crystal & space group & case & theory & remark & theoretical energy gap [eV] & observed \\
\hline
calcium zirconate (CaZrO3) & P3m1, no. 156 & -1% (0001) biaxial strain & GW (G₀W₀@PBE) & - & 5.4 & - \\
In2GaAs3 & Cm, no. 8 & Imm2 atomic arrangement & DFT-PBE & - & 0.0 & - \\
NbVO5 & Cm, no. 8 & applied [010]–[100] shear of +6.75% & DFT-r2SCAN & - & 2.0 & - \\
Sc2Ge2Te5 & P-3m1, no. 164 & - & GLLB-SC & - & 1.3 & - \\
ordered Sc0.75In0.25N & C2/m, no. 12 & +1.5% [001] uniaxial strain, lateral dimensions fixed & DFT-r2SCAN & - & 1.2 & - \\
zinc metagermanate ilmenite & - & +0.5% (10-10) biaxial strain & RPBE+D3 & - & 2.1 & - \\
PdGa2 & I4/mcm & - & LDA (VWN) & - & 0.0 & - \\
WSeTe & P-6m2, no. 187 & - & GW (G₀W₀@PBE) & doubtful & 0.9 & - \\
Ga6P5As & P3m1, no. 156 & applied [0001]–[1-100] shear of +4.5% & WC & - & 0.9 & - \\
Ca4HfN4 & P-1 & +2% biaxial strain in the (100) plane & PBE0@PBE & - & 2.8 & - \\
CaAl2Si2-type BaCd2As2 & - & - & SCAN & - & 0.5 & band gap = 0.73 eV (powder, photoluminescence) \\
ordered Cd0.875Zn0.125S & P3m1, no. 156 & +1.6% (11-20) biaxial strain & HSE06@PBE & - & 2.0 & - \\
gallium dichloride (GaCl2) & Pnna, no. 52 & +1.5% (001) biaxial strain & DFT-PBE & - & 3.6 & - \\
CaPbTi2O6 & P4mm, no. 99 & +1.5% strain applied along the [110] axis & DFT-r2SCAN & - & 2.1 & - \\
Li2TaNbO6 & C2, no. 5 & +1.5% strain applied along the [010] axis & revPBE & - & 3.8 & - \\
ordered Si0.5Ge0.5 & P6_3/mmc, no. 194 & +2.4% [11-20] uniaxial strain, lateral dimensions fixed & LAK & - & 0.9 & Si0.5Ge0.5 (alloy, amorphous): optical gap = 1.45 eV (film, hydrogenated a-Si,Ge:H, about 50 at.% Ge, glow discharge, Tauc plot) \\